{"compound": "ordered LiTa0.5Nb0.5O3", "space_group": "No. 148", "system": "+3% uniaxial strain parallel to [0001]", "method": "HSE06@PBE", "calculated minimum direct energy gap [eV]": 4.779}
{"compound": "Sr4As2O", "space_group": "I4/mmm", "method": "r2SCAN+rVV10", "calculated minimum direct energy gap [eV]": 1.583}
{"compound": "ordered HfS0.4Se1.6", "space_group": "No. 164", "method": "PBE+D3(BJ)", "calculated minimum direct energy gap [eV]": 1.194}
{"compound": "cubic perovskite CsPbI3", "system": "under 2 GPa pressure", "method": "GW (G0W0@PBE)", "calculated minimum direct energy gap [eV]": 1.873}
{"compound": "SnGeSi10", "space_group": "Cm", "system": "+1.5% shear strain between [001] and [010]", "method": "DFT-PBEsol", "calculated minimum direct energy gap [eV]": 0.478}
{"compound": "c-BAs", "system": "shear strain of +1.12% between the [110] and [001] directions", "expt.": "unstrained BAs (zinc blende, F-43m): smallest direct gap = 4.12 eV (300 K, spectroscopic ellipsometry)", "method": "GW (G0W0@PBE)", "calculated minimum direct energy gap [eV]": 3.965}
{"compound": "HfGeO4", "space_group": "No. 115", "method": "HSE06@PBE", "calculated minimum direct energy gap [eV]": 2.311}
{"compound": "ordered BaZr0.5Ti0.5O3", "space_group": "No. 123", "method": "r2SCAN+rVV10", "calculated minimum direct energy gap [eV]": 2.323}
{"compound": "LiGaO2", "space_group": "R-3m", "system": "on the lattice of LiInO2", "expt.": "unstrained LiGaO2 (orthorhombic, Pna21): band gap = 5.6 eV", "method": "DFT (LDA)", "calculated minimum direct energy gap [eV]": 2.440}
{"compound": "Hg3SSeTe", "space_group": "No. 156", "method": "PBE0", "remark": "doubtful: the k-mesh, or the interpolation on it, may be too coarse", "calculated minimum direct energy gap [eV]": 0.669}
{"compound": "Zr2N2O", "space_group": "No. 11", "method": "DFT-r2SCAN", "calculated minimum direct energy gap [eV]": 1.921}
{"compound": "In2Ga4ScAlSe12", "space_group": "No. 1", "system": "+0.75% isotropic strain within the (010) plane", "method": "DFT-PBEsol", "calculated minimum direct energy gap [eV]": 0.828}